DFT results

HSEsol run on MgSc₂In (Cmcm) finished: volume = 21.8 Å³/atom
PET-MAD-S 1.6 (machine-learned potential) run on InAl3N2As2 (P3m1), at 10 GPa finished: volume = 16.1 Å³/atom
HSE06 run on In2Ga2AsP3 (Pm) finished: volume = 23.6 Å³/atom
vdW-DF2 run on Sc₂AgGa₃ (P3m1) finished: volume = 20.3 Å³/atom
EAM (force field) run on Ag5Cu (P-3m1) finished: volume = 16.4 Å³/atom
r²SCAN run on In3SbTe2 (Immm) finished: volume = 29.4 Å³/atom
PET-OMat-S (machine-learned potential) run on Na₂Mg₂SbAs (P4/nmm), 2/2 SL finished: volume = 25.7 Å³/atom
WC run on Sr2MgSb2 (Cmc21) finished: volume = 33.4 Å³/atom
r2SCAN+rVV10 run on Sc₂MnCo₂Sn (P3̄m1) finished: volume = 15.9 Å³/atom
MACE-MPA-0 (machine-learned potential) run on RbSi (P6̄2m) finished: volume = 46.2 Å³/atom [experiment: RbSi (P-43n): volume 34.66 Å³/atom (293 K, diffraction)]
r²SCAN run on SrPt2B2C (I4/mmm) finished: volume = 13.4 Å³/atom
GGA-PBEsol run on ZnTe (P6₄22) finished: volume = 25.1 Å³/atom [experiment: ZnTe (F-43m): volume 28.22 Å³/atom (diffraction)]